- CdPt5Pd2 in I4/mmm, +3.6% shear strain between [001] and [100]: GGA-PBEsol computed band gap 0.00 eV
- Rb3KCd2Pb2 in Pm: r²SCAN computed band gap 0.26 eV
- Mg2Cd2ZnSe5 in R3m: SCAN+rVV10 computed band gap 0.58 eV
- Pb3Zn3Se5Te in P3m1: GGA-PBEsol computed band gap 0.33 eV
- MgTe in F-43m, P = 3 GPa: HSE computed band gap 3.46 eV [measured: MgTe (F-43m) at ambient pressure: band gap 3.6 eV]
- Ta2Co in I4/mcm, (110) biaxial strain, ε_∥ = +2%, ε_⊥ = 0: TM computed band gap 0.00 eV [measured: unstrained Ta2Co (C16, I4/mcm): band gap 0 eV (a metal, no gap)]
- SrMnZnAs in P4/nmm, keeping the SrMnZnP lattice: r²SCAN computed band gap 0.00 eV
- Cu5Ir in P4/mmm: r2SCAN+rVV10 computed band gap 0.00 eV